Simulation summary

TlReS4 (I4_1/amd, no. 141) by GGA-PBE -> unit-cell parameter a 6.684 Å, lattice constant c 16.94 Å, volumetric mass density 4.554 g/cc, average distance from each atom to its closest neighbor 2.361 Å
KFeHf2O6 (Amm2) by GGA-PBEsol (remark: not the ground state) -> net magnetic moment μ 0.50 Bohr magnetons per atom
Ni3Cu3Sn2 (Pm), -2% uniaxial strain along [100] by MACE-MPA-0 (machine-learned potential) -> mean atomic volume 13.5 A^3/atom
ordered Mg0.5Zn0.5O (P3m1, no. 156), +4.5% shear strain between [1-100] and [11-20] by PBE+U (remark: without LO-TO splitting) -> highest optical phonon frequency at Γ 533 cm^-1
HfSi2N4 (P2_1/m, no. 11), on the lattice of GeSi2N4 by PBE0@PBE -> theoretical band-gap energy 4.42 eV
4H-ZnS (P6_3mc, no. 186), +2.4% biaxial strain in the (0001) plane by SevenNet-0 (machine-learned potential) -> mean atomic volume 20.9 A^3/atom; vs observed: unstrained ZnS (4-layer polytype, P63mc): volume 19.81 Å³/atom (diffraction)
Sc6TeSe5 (P3m1, no. 156) by SevenNet-l3i5 (machine-learned potential) (remark: doubtful: it includes the strain energy of another functional's geometry) -> heat of formation -1.38 eV/atom
Rb2CO3 (P6_3/mcm, no. 193) by GGA-PBE -> electron effective mass 0.50 m0
Al2S3 (Cc, no. 9), -4.5% biaxial strain in the (001) plane by PBE0@PBE -> theoretical band-gap energy 4.42 eV; vs observed: unstrained Al2S3 (α, P61): band gap 4.1 eV (300 K)
Ge9Si2C5 (Pm, no. 6) by optB88-vdW -> density of electronic states g(E) within roughly 0.4 eV on either side of the Fermi level 0.291 states/eV per atom
RuCo3Si8 (R-3m, no. 166), at 4 GPa by GGA-PBEsol -> density of electronic states g(E) within roughly 0.4 eV on either side of the Fermi level 0.341 states/eV per atom
Al3NO3 (R-3m, no. 166), -1% uniaxial strain along [0001] by GGA-PBE -> theoretical band-gap energy 4.11 eV